Calculated properties

formula & space group & case & method & remark & cell volume per atom [Å³ per atom] & measured \\
\hline
Sc3GaAl2N6 & Cm & - & DFT-PBEsol & - & 12 & - \\
MoReO6 & P4mm & +3% strain applied along the [100] axis & DFT-PBEsol & - & 14 & - \\
ordered Mg0.5Zn0.5Al2O4 & F-43m & - & MACE-MPA-0 (machine-learned potential) & - & 10 & - \\
SnCu3 & P63/mmc & - & DFT (LDA) & - & 13 & SnCu3 (Cmcm): volume 14.29 Å³/atom (293 K, diffraction) \\
GaAlB2N4 & P-6m2 & at 1 GPa & MACE-MPA-0+D3(BJ) (machine-learned potential) & - & 11 & - \\
Pb2HfSnO6 & I4mm & - & MACE-MPA-0+D3(BJ) (machine-learned potential) & - & 14 & - \\
HfAl2SrO6 & R32 & at 4 GPa & DFT-r2SCAN & - & 10 & - \\
SrHfP2 & R-3m & at 1.5 GPa & DFT (LDA) & - & 21 & - \\
InS & Pnma & - & DFT-PBE & - & 24 & volume 23.28 Å³/atom (diffraction) \\
ordered Si0.5Ge0.25Sn0.25 & P-4m2 & (001) biaxial strain, ε = +1.5% & MACE-MPA-0 (machine-learned potential) & - & 25 & - \\
Pt & Fm-3m & - & PET-OMAD-S (machine-learned potential) & - & 15 & volume 15.08 Å³/atom (diffraction) \\
PI3 & R-3 & at 2 GPa & CHGNet 0.3.0+D3(BJ) (machine-learned potential) & - & 33 & - \\
CrPdO2 & C2/m & (001) biaxial strain, ε = +3% & PET-OMat-S (machine-learned potential) & doubtful & 12 & - \\
Cs2Nb2I3Br3 & Amm2 & -0.5% biaxial strain in the (001) plane & DFT (LDA) & - & 32 & - \\
ordered InTe0.375Se0.375S0.25 & P3m1 & - & MACE-MPA-0+D3(BJ) (machine-learned potential) & - & 31 & - \\
CaLaAl2O6 & Fm-3m & - & DFT-PBE & - & 11 & - \\
sulvanite-type NbCu3S4 & - & - & DFT-r2SCAN & - & 21 & volume 20.80 Å³/atom (294 K, diffraction) \\
ordered Ba0.5Ca0.5Zr0.5Ti0.5O3 & F-43m & - & DFT-PBE & - & 13 & - \\
In2Na3Cl5 & C2/m & - & PET-OMat-S (machine-learned potential) & - & 27 & - \\
Sn2NiPd & Pmn21 & - & DFT (LDA) & - & 17 & - \\
LaB2 & P6/mmm & - & DFT-PBE & - & 14 & - \\
diamond cubic Si & Fd-3m & - & DFT-PBEsol & - & 20 & volume 20.02 Å³/atom (diffraction) \\
GaAl5P6 & P31m & (0001) biaxial strain, ε = +0.8% & DFT-PBE & - & 21 & - \\
OsSr2NaS6 & Fm-3m & - & DFT-PBEsol & - & 22 & - \\
chalcopyrite CuAlSe2 & I-42d & - & DFT-PBEsol & - & 21 & volume 21.54 Å³/atom (diffraction) \\
In2NSb & Cm & -3.6% strain applied along the [100] axis & PET-MAD-S 1.6 (machine-learned potential) & - & 23 & - \\
ordered Sr0.5Ca0.5MgH4 & P-3m1 & - & DFT-PBE & - & 17 & - \\
zinc-blende InSb & - & - & DFT-PBEsol & - & 35 & volume 33.98 Å³/atom (diffraction) \\
parascandolaite (MgKF3) & - & - & PBEsol+D3(BJ) & - & 12 & volume 12.67 Å³/atom (diffraction) \\
L10 GaTi & - & - & DFT-PBEsol & - & 15 & - \\
Zn3Mo & Pm-3m & - & DFT-r2SCAN & - & 14 & - \\
CaBaNI & Pmm2 & - & SCAN & - & 34 & - \\